When Cs2SnCl6 (Fm-3m) is measured, the volume is 30.97 Å³/atom (diffraction).
Task: estimate the PBEsol result for vacancy-ordered double perovskite Cs2SnCl6.
Answer: mean atomic volume 30.8 Å³ per atom

Q: What does r²SCAN give for InBP2 (P-4m2)?
A: The mean atomic volume is 17.8 Å³ per atom.

In experiments on MoP (P-6m2), the volume is 14.35 Å³/atom (diffraction).
Q: What does PBEsol give for MoP (No. 187)?
A: The mean atomic volume is 14.1 Å³ per atom.

Measurements on RbH (Fm-3m) find a volume of 27.50 Å³/atom (diffraction).
Q: What does LDA give for rock-salt RbH (Fm-3m)?
A: The mean atomic volume is 23.4 Å³ per atom.